DFT results

* tetragonal CuZn₂GaTe₄ (I-4): HSE06 calculated least direct gap 1.48 eV, calculated band gap with spin-orbit coupling 1.22 eV
* hexagonal silver zinc phosphate (AgZnPO₄) (P6₃): HSE06 calculated least direct gap 3.76 eV
* rhombohedral LaAgO₂ (R-3m): HSE06 calculated least direct gap 4.29 eV, calculated band gap with spin-orbit coupling 4.17 eV, density 5.96 g/cm³, energy above competing phases -23 meV/atom
* trigonal ordered Mg₀.₂Cd₀.₈O (P3m1): HSE06 calculated least direct gap 0.94 eV
* monoclinic Cu₂CdSnTe₃Se (Cm): HSE06 calculated least direct gap 0.65 eV, calculated band gap with spin-orbit coupling 0.49 eV
* cubic Ho₃Au₃Sb₄ (I-43d): HSE06 (remark: 4f levels left out) calculated least direct gap 1.14 eV, calculated band gap with spin-orbit coupling 0.88 eV
* monoclinic Gd₂ZrO₅ (C2/c): HSE06 calculated least direct gap 4.72 eV, calculated band gap with spin-orbit coupling 4.71 eV
* monoclinic CuMgV₂O₇ (Cc): HSE06 calculated least direct gap 3.79 eV
* orthorhombic C₂ONSF (Pca2₁): HSE06 calculated least direct gap 4.70 eV
* tetragonal lithium aluminate (LiAlO₂) (P4₁2₁2): HSE06 calculated least direct gap 6.55 eV
* triclinic Mg₂Zr₅O₁₂ (P1): HSE06 calculated least direct gap 5.65 eV
* KScSe4 (P4/nbm): HSE06 calculated least direct gap 1.66 eV, calculated band gap with spin-orbit coupling 0.89 eV
* Al2Te5 (C2/m): HSE06 calculated least direct gap 1.85 eV, calculated band gap with spin-orbit coupling 1.39 eV
* trigonal SrBi₄Te₇ (P-3m1): HSE06+D3 calculated least direct gap 0.76 eV, calculated band gap with spin-orbit coupling 0.06 eV, density 7.63 g/cm³, energy above competing phases 26 meV/atom
* orthorhombic ZnGeN2 (Pna21): HSE06 calculated least direct gap 3.21 eV, calculated band gap with spin-orbit coupling 3.21 eV [lab value: band gap 3.2 eV (powder, diffuse reflectance at room temperature)]
* K4SiSe4 (P42/nmc): HSE06 calculated least direct gap 3.25 eV, calculated band gap with spin-orbit coupling 3.20 eV